Compound  Symmetry  System  expt.  Functional  Remark  Result
As  Pm-3m  -  As (R-3m): Debye temperature 282 K (compiled low-temperature limit)  PBE+D3(BJ)  -  longitudinal speed of sound in a polycrystal 4.726 km/s; transverse speed of sound in a polycrystal 2.576 km/s; elastic Debye temperature 317.9 K
TaLuO4  I-4m2  -  -  WC  -  hole mass (harmonic mean over directions) 2.550 m_e
TiReS3Se  P3m1  at 1.5 GPa  -  PBE+D3(BJ)  -  volume 17.9 Å³ per atom
NbTaC2  P4/mmm  -  -  DFT-r2SCAN  -  lowest optical phonon at the zone centre (negative if imaginary) 180.1 cm⁻¹
antiperovskite InSc3B  Pm-3m  at p = 12 GPa  InSc3B (Pm-3m) at ambient pressure: volume 18.96 Å³/atom (diffraction)  DFT (LDA)  -  volume 17.3 Å³ per atom
wurtzite LiF  -  +1% equibiaxial strain in (0001)  unstrained LiF (Fm-3m): highest zone-centre phonon 305.2 cm⁻¹  DFT-PBEsol  without LO-TO splitting  top optical phonon 517 cm⁻¹
Mg2ZnO3  Immm  -  -  revPBE  -  calculated smallest direct gap 3.200 eV
Ge2SSe  Pm  -  Ge2SSe (alloy, Pnma): smallest direct gap 1.38 eV (polarised absorption and photoreflectance)  r²SCAN+rVV10  -  calculated smallest direct gap 1.158 eV
Mn5SbO12  C2/m  +1.2% equibiaxial strain in (001)  -  PBE+D3(BJ)  -  lattice constant a 5.159 Å; lattice constant b 8.936 Å; lattice constant c 9.135 Å; density 4.725 g/cm³; mean distance to the nearest neighbour 1.952 Å; shortest distance from O to its first shell of neighbours 1.944 Å
Sn2GaY2As  Amm2  -  -  DFT-PBE  -  density of states within about 0.2 eV of the Fermi level 0.419 states/eV per atom
Ti2Se3S  -  two-dimensional (2D) nanosheet, biaxially strained in plane by +4.5%  -  PBE+rVV10L  -  calculated band gap 0.61 eV
Tl2ClBr  R-3m  -  -  PET-OMat-S (machine-learned potential)  -  bulk modulus 18 GPa
Al2NbCs3C3  P-62m  sheared by +2.25% between the [1-100] and [11-20] axes  -  DFT-PBE  -  mean distance to the nearest neighbour 2.538 Å; shortest distance from C to its first shell of neighbours 2.035 Å; longest distance from C to its first shell of neighbours 2.105 Å
NiHf3Si4  Pm  -  -  MACE-MPA-0 (machine-learned potential)  -  bulk modulus 145 GPa
MoSSe  P63mc  -  -  DFT (LDA)  -  hole mass (harmonic mean over directions) 0.804 m_e
Sn4Hf3Co2  Cm  -  -  DFT-PBE  -  energy of formation -0.20 eV per atom